Calculated properties

Within r2SCAN+rVV10, HgCd3Se4 (space group C2/m) is found to have a calculated density of 6.67 g/cm³ and a cohesive energy of the solid of 2.45 eV/atom.

Within HSE06+D3, ZrI2 (space group P6_3/mmc) is found to have an atomic volume of 28.4 Å^3/atom. As measured, ZrI2 (P21/m) has a volume of 31.61 Å³/atom (diffraction).

Cs2NiH6 (space group P-3m1) was studied in r2SCAN+rVV10, where its atomic volume equals 16.3 Å^3/atom.

LuAu4Al4 (space group P4/mmm) was studied in PBE, where its calculated density equals 10.77 g/cm³, its energy relative to competing phases equals 107 meV per atom, its cohesive energy of the solid equals 3.81 eV/atom and its DOS at the Fermi level equals 0.35 per eV per atom.

CsNb(PO4)2 (space group C2/m) was studied in r²SCAN (remark: without LO-TO splitting), where its ω_max(Γ) equals 1281 1/cm.

TiSiTe (space group P4/nmm) was studied in rev-vdW-DF2, where its atomic volume equals 19.8 Å^3/atom.

Within PBE, LiMgSn4 (space group P4/mmm) is found to have a ΔE_f of -0.12 eV/atom.

Within r²SCAN, Ac2MgThO6 (space group P2_1/c) is found to have an atomic volume of 15.6 Å^3/atom.

Within r2SCAN+U, CsLiMoO4 (space group Pc) is found to have a calculated density of 3.43 g/cm³.

HfO(ClO2)2 (space group C2/m) was studied in r²SCAN, where its magnetic moment per atom equals 0.00 μ_B/atom.

Within vdW-DF-cx, β-SnSe is found to have a ΔE_f of -0.45 eV/atom. Measurements on it find a formation enthalpy of -94.5 kJ/mol (β, 298 K).

Within r²SCAN, CsAgZrTe3 (space group Cmcm) is found to have a ΔE_f of -0.95 eV/atom.

Within r²SCAN, Li3Pt3BeB (space group P-6) is found to have a calculated density of 10.81 g/cm³, an energy relative to competing phases of 49 meV per atom, a cohesive energy of the solid of 4.56 eV/atom and a DOS at the Fermi level of 0.21 per eV per atom.

Within r2SCAN+U, BeNiF6 (space group R-3) is found to have a shear modulus G of 62 GPa and a Young's modulus E of 147 GPa.

Within r²SCAN, Pb2OF2 (space group Cmme) is found to have a calculated density of 7.89 g/cm³ and a cohesive energy of the solid of 4.04 eV/atom. As measured, Pb2OF2 (phase not stated) has a density of 8.16 g/cm³ (tetragonal).

Within r²SCAN, CuPS3 (space group P4_2/mnm) is found to have a Wigner coherence term as a fraction of the total lattice thermal conductivity at 300 K (r2SCAN, Boltzmann transport) of 4 %, a highest-to-lowest directional ratio of lattice thermal conductivity κ_l at 300 K obtained by solving the BTE with r2SCAN force constants of 1.07, a minimum principal component of κ_ph(300 K) from the BTE at the r²SCAN level of 3.14 W/m·K, a mean relative phonon linewidth at 300 K (BTE, r2SCAN) of 3.0 %, a r2SCAN Boltzmann-transport lattice thermal conductivity κ_l along the best-conducting direction at 300 K of 3.34 W/m·K and a phonon mean free path at 50% cumulative lattice thermal conductivity at 300 K (BTE, r2SCAN) of 91.0 nm.

Within r²SCAN, Al2Te3 (space group Imm2) is found to have a ΔE_f of -0.55 eV/atom. Measurements on Al2Te3 (phase not stated) find a formation enthalpy of -78 kcal/mol (298 K, combustion microbomb calorimetry).

Within HSE06, Ba2HfSnO6 (space group I4/mmm) is found to have an atomic volume of 14.3 Å^3/atom.

Sr4OI6 (space group P6_3mc) was studied in r2SCAN+rVV10, where its magnetic moment per atom equals 0.00 μ_B/atom.

RbMoO3F (space group Cm) (gap: HSE06) was studied in the Bethe-Salpeter equation (on r2SCAN's bands), where its Bethe-Salpeter binding energy E_b of the first singlet exciton equals 1.777 eV, its energy offset ΔE of the lowest optically bright exciton from the lowest singlet state equals 723 meV, its total oscillator strength of the lowest bright exciton equals 0.29 per nm³, its oscillator strength of the first bright exciton along its strongest polarization direction equals 0.9 per nm³ and its exciton singlet–triplet splitting equals 294.1 meV.

BaMnGe (space group P4/nmm) was studied in r²SCAN, where its maximum atomic magnetic moment μ_max equals 4.09 μB, its saturation magnetisation μ_0M_s equals 0.00 T, its absolute value of the spin polarization at E_F equals 0.0 % and its energy of the lowest non-ferromagnetic order relative to the ferromagnetic state equals -233 meV per magnetic atom. Experimentally, it has an ordered moment of 3.7 μB (powder, for Mn, neutron diffraction).

Within r²SCAN, Mg6Cd2Ga (space group P-62m) is found to have a calculated density of 3.89 g/cm³, an energy relative to competing phases of -3 meV per atom, a cohesive energy of the solid of 1.81 eV/atom and a DOS at the Fermi level of 0.35 per eV per atom.

AgScSe2 (space group P-3m1) was studied in r2SCAN+rVV10 (remark: without LO-TO splitting), where its ω_max(Γ) equals 270 1/cm.

Within r²SCAN, rhombohedral LaOF (space group R-3m) is found to have a highest Γ-point phonon frequency without LO–TO splitting of 451 1/cm, a position of the strongest Raman peak between 120 and 400 cm⁻¹ of 372 1/cm, a Raman efficiency of the most intense line between 120 and 400 cm⁻¹ of 216.6 10⁻⁹ per cm and steradian, a total Raman scattering efficiency in the 120–400 cm⁻¹ range (excluding LO modes) of 353.0 10⁻⁹ per cm and steradian and a Raman area ratio A_peak/A_total (strongest peak within 120–400 cm⁻¹ over full spectrum) of 51 %.